monoclinic Ag$_{5}$In$_{4}$Sn (Cm, monoclinic), -2% biaxial strain in the (010) plane by PET-MAD-S 1.6 (machine-learned potential) -> strain energy per atom 3.018 meV per atom, ⟨σ$_{∥}$⟩ (tension positive) -1.107 GPa
Cd1 Cl4 Mg1, nanosheet by PBE+D3(BJ) -> calculated direct gap E$_{g}$,dir 4.461 eV
orthorhombic Ti$_{3}$NiPd$_{2}$Ge$_{3}$ (Amm2, orthorhombic) by GGA-PBE -> ρ 7.657 g/cm^3, ⟨d$_{NN}$⟩ 2.503 Å, length of lattice vector a 3.741 Å, b-axis lattice constant 11.40 Å, lattice parameter c 6.435 Å, average of the 4 shortest interatomic distances from the Ni site 2.393 Å
ferroelectric LiTaO3 (R3c), -1.6% uniaxial strain along [0001] by GGA-PBEsol -> strain energy per atom 1.902 meV per atom, uniaxial stress (+ tensile, − compressive) -3.564 GPa
Mg₄Hg₂SeSTe₄ (C2) by PET-OMat-S (machine-learned potential) -> volume per atom 32.1 Å³ per atom
lithium fluoride, +1.6% uniaxial strain along [001] by r²SCAN+D4 -> volume per atom 7.9 Å³ per atom; vs expt.: unstrained LiF (Fm-3m): volume = 8.17 Å³/atom (diffraction)
NiAs-type BiPt by GGA-PBEsol -> volume per atom 23.0 Å³ per atom; vs expt.: volume = 22.13 Å³/atom (diffraction)
GaN, sheet by r²SCAN -> electron affinity (EA) 2.83 eV